Computed values

compound & symmetry & system & functional & remark & result & experimental value \\
\hline
PtPdGeSi & Pmc21 & - & r²SCAN & doubtful: it includes the strain energy of another functional's geometry & E_f -0.50 eV per atom & - \\
gamma-silicon nitride & Fd-3m & Ga(Si) (4-fold site), 1 of 12 replaced & PBE+D3(BJ) & doubtful: it includes the strain energy of another functional's geometry & energy of substitution 3.43 eV & - \\
TaNbO5 & P21/m & (010) surface, 3.8 Å slab & GGA-PBEsol & - & E_vac − E_CBM 4.04 eV & - \\
ordered NbWSe3.5Te0.5 & Cm & - & r2SCAN+rVV10 & doubtful & DOS near EF (about ±0.4 eV) 0.430 states/eV per atom & - \\
Ti2Mo2CN & I-4m2 & (100) surface, 6.3 Å slab & GGA-PBEsol & - & E_vac − EF 4.06 eV & - \\
Al3BN4 & P-42m & H(i)^0, biaxially strained by +2.4% in the (001) plane, supercell of 32 atoms, pure-element chemical potentials & GGA-PBEsol & - & E_form 1.19 eV & - \\
HfZr2N3 & Immm & - & SevenNet-l3i5 (machine-learned potential) & - & average volume per atom 12.1 Å^3/atom & - \\
Ag4BC3 & P-6m2 & - & GGA-PBEsol & - & E_f 0.82 eV per atom & - \\
SrH4O3 & Pmc21 & Ba substituting for Sr, 1 in 4 & LDA & - & energy of substitution 0.36 eV & - \\
ordered W0.75Mo0.25Si2 & Cmmm & (010) surface, 11.8 Å slab & r²SCAN & - & DOS near EF (about ±0.2 eV) 0.314 states/eV per atom & - \\
GaSb (gallium antimonide) & P4/mmm & - & PET-MAD-S 1.6 (machine-learned potential) & - & E_f 0.06 eV per atom & GaSb (F-43m): formation enthalpy = -41.9 kJ/mol, or -0.217 eV per atom \\
ordered GaTe0.25Se0.75 & P3m1 & V(Se)^0 (site 3 of 3), 32-atom supercell, referenced to the pure elements & PBE+D3(BJ) & - & E_form 3.08 eV & - \\
In2Te3 (indium(III) telluride) & R-3m & - & PBE+D3(BJ) & - & lattice constant a 4.273 Å; unit-cell parameter c 28.14 Å; density 6.854 g/cm³; mean nearest-neighbour distance 2.942 Å; avg. interlayer spacing 9.382 Å & a = 4.27, c = 29.65 Å (tetradymite type, high-pressure phase); In2Te3 (F-43m): density = 5.798 g/cm³ (X-ray) \\
ScHf5 & P-62m & (10-10) surface, 9.5 Å slab & GGA-PBE & - & DOS near EF (about ±0.2 eV) 0.890 states/eV per atom & - \\
SiO2 & I-4 & (110) surface, 12.5 Å film & GGA-PBE & - & surface formation energy 1.58 J m⁻² & SiO2 (amorphous): mean surface energy = 0.27 J/m² (surface enthalpy) \\
BiSb3Se2Te4 & Cm & - & RPBE+D3 & doubtful: it includes the strain energy of another functional's geometry & E_f -0.22 eV per atom & - \\
Mo3InSe3 & P63/m & (0001) surface, 9.0 Å slab & GGA-PBEsol & - & surface formation energy 1.07 J m⁻² & - \\
CaGe & - & (001)-oriented film, thickness ≈ 8 Å, Sc substituted for the outermost Ca & LDA & - & E_vac − EF 4.08 eV & - \\
Ge2Sc2Te5 & P-3m1 & H(i)^0, 36-atom supercell & r²SCAN & - & net spin magnetic moment per cell 1 Bohr magnetons; highest spin moment of any atom 0.659 Bohr magnetons & - \\
NiPt & R-3m & (11-20) surface, 9.3 Å film & LDA & - & E_vac − EF 5.25 eV & - \\
Cr2CN & P-3m1 & - & MACE-MPA-0 (machine-learned potential) & - & average volume per atom 9.4 Å^3/atom & - \\
PtPd3SiGe3 & Pm & Ge(i)^0, 32-atom supercell, referenced to the pure elements & r²SCAN & doubtful: it includes the strain energy of another functional's geometry & E_form 2.79 eV & - \\
HfZr2CN2 & Imm2 & (010) surface, 6.9 Å film & GGA-PBE & - & surface formation energy 1.47 J m⁻² & - \\
Fe2Co & Fmmm & (001) surface, 6.0 Å slab & GGA-PBE & - & mean nearest-neighbour distance 2.426 Å; film thickness (nucleus to nucleus) 3.939 Å; separation of the closest pair of atoms 2.426 Å & - \\
Bi4Sb4S6TeSe5 & Pm & - & HSE06+D3(BJ) & doubtful: it includes the strain energy of another functional's geometry & mixing energy relative to Bi2Sb2S3Te3 and Bi2Sb2S3Se3 in the R3m structure 6.643 meV per atom & - \\
HfGeO4 & I-4m2 & (100) surface, 5.7 Å film & GGA-PBE & - & computed band gap 2.55 eV & - \\
NaCuSe & P4/nmm & - & HSE & - & computed band gap 1.27 eV & - \\
ordered K1.5Na0.5TeO3 & P-3 & - & GGA-PBEsol & - & computed band gap 3.46 eV & - \\
CuAl4 & Immm & (001) surface, 14.0 Å slab & GGA-PBEsol & - & DOS near EF (about ±0.2 eV) 0.428 states/eV per atom & - \\
ordered Mg0.5Zn2.5Ga0.5Al1.5O6 & Cm & - & MACE-MPA-0 (machine-learned potential) & - & transverse elastic wave velocity in the polycrystal 3.317 km/s; θD from the mean sound velocity 498.4 K & - \\
ZrWC & P3m1 & (11-20) surface, 6.2 Å slab & GGA-PBEsol & - & DOS near EF (about ±0.2 eV) 0.640 states/eV per atom & - \\
cubic Ag2O & Pn-3m & N substituting for O, 1 in 8 & GGA-PBE & - & energy of substitution 2.95 eV & - \\